DFT results

Q: What does DFT (r2SCAN) give for Hg3PtSn8 [Pm-3m] (on the lattice of Zn3PtSn8)?
A: The lowest optical phonon at the zone centre (negative if imaginary) is 34.48 cm⁻¹.

Task: estimate the DFT (r2SCAN) result for rhombohedral SnMgTe<sub>2</sub> [R-3m].
Answer: density of states within about 0.2 eV of the Fermi level 0.030 states/eV per atom

Q: What does rVV10 give for monoclinic PtSeSO<sub>8</sub> [Cm] (+1.6% biaxial strain in the (010) plane)?
A: The energy relative to the unstrained cell is 1.029 meV/atom and the mean in-plane stress, positive in tension is 0.740 GPa.

Q: What does DFT (r2SCAN) give for rhombohedral MoSrO<sub>4</sub> [R-3m] (on the lattice of SrUO4)?
A: The mean distance to the nearest neighbour is 2.113 Å and the mean distance from the Mo site to its 2 nearest neighbours is 1.853 Å.

Q: What does DFT (r2SCAN) give for Ga3AlP2Sb2 [R3m] (+2.4% uniaxial strain along [11-20], other dimensions held)?
A: The computed band gap is 0.00 eV.

Q: What does DFT (r2SCAN) give for tetragonal Ir<sub>3</sub>Fe [P4/mmm] (+0.75% biaxial strain in the (001) plane)?
A: The computed band gap is 0.00 eV.

Task: estimate the r2SCAN+rVV10+SOC result for MgPb2ZnTe4 [R3m].
Answer: mean electron effective mass 0.44 m_e

Q: What does DFT (r2SCAN) give for trigonal Os<sub>3</sub>As<sub>2</sub> [P-3m1]?
A: The volume is 15.6 Å³/atom.

Task: estimate the r2SCAN+D3(BJ) result for rhombohedral PtNa<sub>2</sub>I<sub>6</sub> [R-3] (+3% uniaxial strain along [11-20]).
Answer: volume 35.3 Å³/atom

Task: estimate the DFT (r2SCAN) result for rhombohedral Zn<sub>2</sub>Cd<sub>3</sub>Se<sub>2</sub>Te<sub>3</sub> [R3m] (remark: without LO-TO splitting).
Answer: highest zone-center phonon frequency 198 cm-1

Q: What does DFT (r2SCAN) give for orthorhombic Al<sub>2</sub>RhRu<sub>2</sub>Ti [Cmmm] (+2.4% uniaxial strain along [010], other dimensions held)?
A: The lowest optical phonon at the zone centre (negative if imaginary) is 127.8 cm⁻¹.

Task: estimate the DFT (r2SCAN) result for cubic CaSiO<sub>3</sub> perovskite [Pm-3m] (+3% biaxial strain in the (110) plane).
Answer: volume 9.5 Å³/atom
Measurements on unstrained CaSiO3 (P-1) find a volume of 13.23 Å³/atom (diffraction).

Task: estimate the BLYP result for cubic Y<sub>2</sub>SrO<sub>4</sub> [Fd-3m].
Answer: mean electron effective mass 0.45 m_e

Task: estimate the DFT (r2SCAN) result for tetragonal AuSrBa<sub>2</sub> [P4/mmm].
Answer: resistivity times mean free path, ρλ (in the basal plane) 23.23 10⁻¹⁶ Ω m² and resistivity times mean free path, ρλ (along c) 27.89 10⁻¹⁶ Ω m²

Task: estimate the PET-MAD-S 1.6 (machine-learned potential) result for orthorhombic Pb<sub>4</sub>MgSe<sub>4</sub>S [Immm].
Answer: elastic Debye temperature 200.9 K

Task: estimate the hybrid DFT (HSE06) result for rhombohedral GaLiNiSr [R3m].
Answer: volume 21.2 Å³/atom

Q: What does DFT-PBEsol give for monoclinic Sc<sub>2</sub>Sr<sub>2</sub>O<sub>5</sub> [C2/m]?
A: The mean electron effective mass is 0.89 m_e.

Task: estimate the DFT (r2SCAN) result for tetragonal TlRb<sub>3</sub>Cl<sub>4</sub> [I4/mmm] (+3% biaxial strain in the (100) plane).
Answer: lattice constant c 13.52 Å, density 3.364 g/cm³, mean distance to the nearest neighbour 3.256 Å, shortest distance from Tl to its first shell of neighbours 3.255 Å, longest distance from Tl to its first shell of neighbours 3.380 Å and strain normal to the (100) plane -0.790 %

Q: What does AM05 give for Zr<sub>2</sub>CS MAX phase [P6<sub>3</sub>/mmc]?
A: The computed band gap is 0.00 eV.
As measured, it has a band gap of 0 eV (211 MAX phase, hexagonal, metallic, no gap).

Q: What does PET-OMAD-S (machine-learned potential) give for rhombohedral In<sub>2</sub>Al<sub>3</sub>AsBi<sub>4</sub> [R3m]?
A: The formation energy is 0.06 eV/atom.

Q: What does rev-vdW-DF2 give for YLuRu4Ge2Si2 [Amm2]?
A: The formation energy is -0.71 eV/atom.

Task: estimate the vdW-DF3-opt2 result for cubic WNb<sub>3</sub> [Pm-3n] (+2.25% shear strain between [001] and [110]).
Answer: density of states within about 0.2 eV of the Fermi level 1.216 states/eV per atom, energy relative to the unstrained cell 0.008 meV/atom and shear stress 0.105 GPa

Task: estimate the DFT (r2SCAN) result for ZnCN2 [R-3m] (-1.6% biaxial strain in the (11-20) plane).
Answer: volume 10.5 Å³/atom
In experiments on unstrained ZnCN2 (I-42d), the volume is 13.16 Å³/atom (293 K, diffraction).

Task: estimate the DFT (r2SCAN) result for tetragonal PbZnAg<sub>2</sub>Se<sub>4</sub> [I-4] (on the lattice of Ag2ZnPbS4).
Answer: lowest optical phonon at the zone centre (negative if imaginary) -40.24 cm⁻¹

Task: estimate the DFT-PBEsol result for monoclinic Cd<sub>3</sub>Zn<sub>2</sub>S<sub>3</sub>Te<sub>2</sub> [C2].
Answer: longitudinal speed of sound in a polycrystal 3.958 km/s, transverse speed of sound in a polycrystal 1.954 km/s and elastic Debye temperature 221.9 K

Task: estimate the r2SCAN+D4 result for trigonal InSiS<sub>3</sub> [P-31m] (-1% biaxial strain in the (0001) plane).
Answer: energy relative to the unstrained cell 2.296 meV/atom and mean in-plane stress, positive in tension -1.698 GPa

Task: estimate the DFT (r2SCAN) result for cubic PtTiSi [F-43m] (at 12 GPa).
Answer: lattice constant a 5.757 Å, density 9.435 g/cm³, mean distance to the nearest neighbour 2.493 Å, shortest distance from Si to its first shell of neighbours 2.493 Å, longest distance from Si to its first shell of neighbours 2.493 Å and change in volume -5.679 %

Task: estimate the hybrid DFT (HSE06) result for monoclinic Rb<sub>3</sub>BAs<sub>2</sub> [C2/c] (at 3 GPa).
Answer: longest distance from As to its first shell of neighbours 1.852 Å and change in volume -13.01 %

Task: estimate the WC result for cubic W<sub>3</sub>FeV<sub>4</sub> [Im-3m] (+3.6% shear strain between [110] and [001]).
Answer: density of states within about 0.2 eV of the Fermi level 0.543 states/eV per atom, energy relative to the unstrained cell 4.849 meV/atom and shear stress 3.223 GPa

Task: estimate the DFT-PBEsol result for Mo2RuNi [I4/mmm].
Answer: phonon-limited resistivity at 300 K 9.4 μΩ cm

Q: What does DFT (r2SCAN) give for orthorhombic Cd<sub>4</sub>Se<sub>2</sub>STe [Cmmm] (remark: without LO-TO splitting)?
A: The highest zone-center phonon frequency is 196 cm-1.

Task: estimate the DFT (r2SCAN) result for LaPtIn3 [I4mm] (+2% biaxial strain in the (001) plane).
Answer: strain normal to the (001) plane -2.741 %